Q: What does GW (G0W0@PBE) give for SnSi2O6 (space group C2)?
A: The calculated VBM–CBM gap is 6.1 eV.

Task: estimate the r²SCAN result for CdZn3SO3 (space group Pm).
Answer: wavenumber of the lowest-lying optical phonon at the Brillouin zone centre (negative if imaginary) 43.61 cm^-1

Task: estimate the LDA result for Ca2LaCP (space group P4mm) (under an applied pressure of 6 GPa).
Answer: mean density of states in a window of roughly ±0.2 eV centred on E_F 0.313 states/eV per atom

Task: estimate the r²SCAN result for TaW4Mo3 (space group Cmmm) (+2% uniaxial strain along [010], other dimensions held).
Answer: mean density of states in a window of roughly ±0.2 eV centred on E_F 0.427 states/eV per atom, strain-induced change in total energy 8.806 meV per atom and axial stress under uniaxial loading (tensile positive) 8.761 GPa

Task: estimate the r²SCAN result for TiO2 (space group Pca21) (cell parameters taken from HfO2).
Answer: ⟨d_NN⟩ 1.938 Å and average of the 7 shortest interatomic distances from the Ti site 2.154 Å

Task: estimate the LDA result for fluorite MgF2.
Answer: volume 10 Å^3/atom
Experiment gives MgF2 (P42/mnm) a volume of 10.87 Å³/atom (diffraction).

Task: estimate the LDA result for InScSeTe2 (space group R3m).
Answer: volume 27 Å^3/atom

Task: estimate the GGA-PBEsol result for Na2NiO2 (space group Cmc21).
Answer: E_f -1.2 eV per atom

Q: What does GGA-PBE give for CsCl-type NbRu?
A: The ρ_calc is 10.10 g/cm³, the ⟨d_NN⟩ is 2.746 Å, the lattice constant a is 3.171 Å and the average of the 8 shortest interatomic distances from the Nb site is 2.746 Å.
As measured, it has a = 3.176 Å (β austenite, B2, high-temperature phase).

Task: estimate the GGA-PBE result for LaBrCl2 (space group Pm) (uniaxial strain ε = +1.5% along [100]).
Answer: volume 29 Å^3/atom

Q: What does GGA-PBE give for YGa2 (space group P6/mmm)?
A: The volume is 21 Å^3/atom.
When it is measured, the volume is 21.10 Å³/atom (diffraction).

Task: estimate the vdW-DF-cx result for 1T-TiSe2 (space group P-3m1) (+1% biaxial strain in the (0001) plane) (remark: without LO-TO splitting).
Answer: highest optical phonon frequency at Γ 287 cm^-1

Task: estimate the vdW-DF-cx result for SrBaTi2O6 (space group Amm2).
Answer: volume 12 Å^3/atom

Task: estimate the GGA-PBEsol result for Hf2CN (space group R-3m) (+1.5% uniaxial strain along [0001], other dimensions held).
Answer: ⟨d_NN⟩ 2.264 Å, minimum first-shell distance around N 2.259 Å and first-shell N bond distance (max.) 2.326 Å

Task: estimate the rev-vdW-DF2 result for Fe2SeTe (space group P4mm) (under biaxial strain of -3.6% in the (001) plane).
Answer: mean density of states in a window of roughly ±0.2 eV centred on E_F 0.686 states/eV per atom, average Fermi velocity 2.715 10⁵ m/s, spin polarization P close to the Fermi level 2.08 %, maximum atom-resolved spin moment 1.826 μB, strain-induced change in total energy 27.94 meV per atom and average in-plane stress (σ_xx + σ_yy)/2 (tensile > 0) -6.698 GPa

Task: estimate the PET-OMAD-S (machine-learned potential) result for InGaAsSb (space group R3m) (under biaxial strain of +1.5% in the (0001) plane).
Answer: strain-induced change in total energy 3.568 meV per atom and average in-plane stress (σ_xx + σ_yy)/2 (tensile > 0) 1.290 GPa